Crystal & Space group & Functional & Result & expt. \\
\hline
antifluorite dimagnesium silicide & - & DFT-PBEsol & mean atomic volume 21 A^3/atom & volume = 21.34 Å³/atom (diffraction) \\
HgCd$_2$STe$_2$ & P3m1 & PET-OMat-S (machine-learned potential) & lowest Γ-point phonon frequency excluding acoustic modes (imaginary reported as negative) 22.15 cm⁻¹; κ$_l$,avg (300 K) 1.180 W/(m K); κ$_L$ perpendicular to c at 300 K 1.262 W/(m K); κ$_{ph}$ ∥ c at 300 K 1.015 W/(m K); directionally averaged lattice thermal conductivity at 300 K without isotope scattering 1.187 W/(m K) & - \\